Simulation summary

With AMSET (on r2SCAN's bands), we obtain for Dy2Se3 [Pnma] a mobility of electrons in the photodiode of 61.7 cm²/(V s) and a mobility of holes in the photodiode of 29.8 cm²/(V s).
With r²SCAN, we obtain for Al4CoSc2Si2 [I4/mmm] a product of λ and the phonons' mean square energy in r2SCAN, with any correction for spin-orbit coupling of 148 meV² and a logarithmic mean energy of the phonons that couple in r2SCAN, with any correction for spin-orbit coupling of 27.4 meV.
Calculations on AgPt5 [P-3m1] with r²SCAN yield a shear modulus of 57 GPa and a Young's modulus of 157 GPa.
Calculations on the (001) Cu3TiZn surface [Cmcm] with r²SCAN yield a surface energy of 1.74 J/m².
Calculations on Na3GeTaSi3O12 [Cc] with DD-RSH-CAM with spin-orbit coupling yield a calculated excess of the least direct gap over the band gap by DD-RSH-CAM of 0.00 eV.
With r²SCAN, we obtain for Pt3Te2 [Cmcm] a width of the hyperbolic range of photon energy of 0.00 eV, a chroma C* of 6.6, a lightness L* of 81, a redness a* of 2, a yellowness b* of 6 and a least plasma energy over polarisations of 2.81 eV.
With r²SCAN, we obtain for AcIr2Sn2 [P4/nmm] a phonon-limited resistivity at 300 K along the best direction in r2SCAN of 33.63 μΩ cm.
With HSE, we obtain for Ca3O12Sn4Sr [Pm] a volume of 12.6 Å³ per atom.
With r2SCAN, from the Fermi surface, we obtain for C15 CaPt2 a mean plasma frequency of 4.85 eV.
Calculations on C2Hf3O [C2/m] (wavelength: 633, thickness: 10) with r²SCAN yield a least plasma energy over polarisations of 3.88 eV, a ratio of the second-greatest to the greatest of the three principal plasma energies of 0.70, a reflectance at 633 nm of 58 %, a plasmonic quality −ε1/ε2 at 633 nm of 0.61, a lightness L* of 74 and a redness a* of 6.
Calculations on Bi2Ca3Ge3O12 [Ia-3d] with r²SCAN yield a density of 5.76 g/cm³, an energy above competing phases of 35 meV/atom and a cohesive energy of 5.02 eV/atom.
With HSE, we obtain for CdTe2Zn [I-42d] a calculated least direct gap of 1.88 eV.
Calculations on MoNb4S2Se2 [C2/m] with r²SCAN yield a density of 7.21 g/cm³, an energy above competing phases of 117 meV/atom, a cohesive energy of 5.53 eV/atom and a states at Fermi level of 0.44 per eV per atom.
Calculations on Li2NiO3 [C2/m] with r2SCAN+U yield a calculated least direct gap of 1.93 eV.
With Boltzmann equation in r2SCAN+rVV10, with Al's mass set to 114.8, we obtain for Al2TeSe4 [I4/m] (temperature: 300, mass of: Al, mass: 114.8) a share of the lattice thermal conductivity that is tunnelling between modes at 300 K by the Boltzmann equation in r2SCAN, with one element's mass changed of 1.53 %, a share of the heat-carrying phonons' scattering that is by four-phonon collisions at 300 K by the Boltzmann equation in r2SCAN, with one element's mass changed of 6.9 %, a free path beyond which half of the heat is carried at 300 K by the Boltzmann equation in r2SCAN, with one element's mass changed of 59.1 nm, a lattice thermal conductivity along a at 300 K by the Boltzmann equation in r2SCAN, with one element's mass changed of 4.09 W/(m K), a lattice thermal conductivity along b at 300 K by the Boltzmann equation in r2SCAN, with one element's mass changed of 4.09 W/(m K) and a lattice thermal conductivity along c at 300 K by the Boltzmann equation in r2SCAN, with one element's mass changed of 6.55 W/(m K).
With vdW-DF-cx, we obtain for Fe5B2 [C2/c] a density of 7.63 g/cm³, an energy above competing phases of 49 meV/atom and a states at Fermi level of 0.68 per eV per atom.
Calculations on the (110) surface of AgCuZnSnSe4 [I-4] with r2SCAN+rVV10 (remark: may be polar) yield a surface energy of 0.56 J/m².
With full matrix elements in PBEsol, on HSE06's bands, we obtain for sulvanite-type Cu3TaTe4 an electron mobility from full matrix elements of 58 cm²/(V s).
With r²SCAN, we obtain for OSc2 [P-3m1] a bulk modulus of 112 GPa.
With r2SCAN+rVV10, we obtain for chalcostibite CuS2Sb a density of 5.04 g/cm³, an energy above competing phases of 2 meV/atom and a cohesive energy of 3.60 eV/atom. Measurements on CuS2Sb (Pnma) find a density of 4.95 g/cm³ (chalcostibite).
Calculations on HgSe2Y3 [Immm] with r²SCAN yield a volume of 25.4 Å³ per atom.
With r²SCAN, we obtain for Sc2ZrO5 [Cmcm] a net moment of 0.00 μB per atom.
Calculations on the (110) B2La3N4 surface [Immm] with r²SCAN yield a work function of 2.18 eV.
Calculations on BaLiTe3Y [Cmcm] with r²SCAN yield a density of 5.22 g/cm³, an energy above competing phases of -15 meV/atom and a cohesive energy of 4.17 eV/atom.
With derived from AMSET without the carriers' screening of phonons (r2SCAN's bands fitted to HSE06's, with spin-orbit coupling), and from the phonons' Boltzmann equation (r2SCAN+rVV10), we obtain for BiSb3Te6 [R3m] a peak figure of merit with electrons at 600 K for the lattice scaled from 300 K of 0.469.
Calculations on BaO4Tb2 [Pnma] with r²SCAN yield a volume of 15.8 Å³ per atom.
With r2SCAN+rVV10, we obtain for the (11-20) C3N6Sc2 surface [R-3c] a surface energy of 0.80 J/m².
With r²SCAN, we obtain for Tl3F5 [Pnma] (gap: G0W0, wavelength: 589, thickness: 500) a calculated Kane energy of the transition across the least direct gap of 0.06 eV.
With HSE, we obtain for CdO6Sb2 [P-31m] a calculated band gap of 3.53 eV. Experiment gives it an optical gap of 3.48 eV (at an unstated temperature, from a diffuse-reflectance Tauc plot, on a powder).
Calculations on InLa3Te6 [Pnnm] with r2SCAN+rVV10 yield an electrons' distance to the next band at their edge of 0.07 eV, a holes' least distance to the next band, among the states near their edge of 0.00 eV, a hole mass in the lightest direction of 0.65 mₑ, a hole mass in the heaviest direction of 1.57 mₑ, a distance from the holes' edge to the other spin's of 0.00 eV and a holes' distance to the next band at their edge of 0.03 eV.
With Meep, on r2SCAN, we obtain for cubic NNb a wire-grid extinction ratio at 248 nm of 21.5 dB and a wire-grid transmittance at 248 nm of 48 %.
With vdW-DF-cx, we obtain for BaSrZn [P4/nmm] a density of 4.27 g/cm³, an energy above competing phases of -1 meV/atom and a states at Fermi level of 0.93 per eV per atom.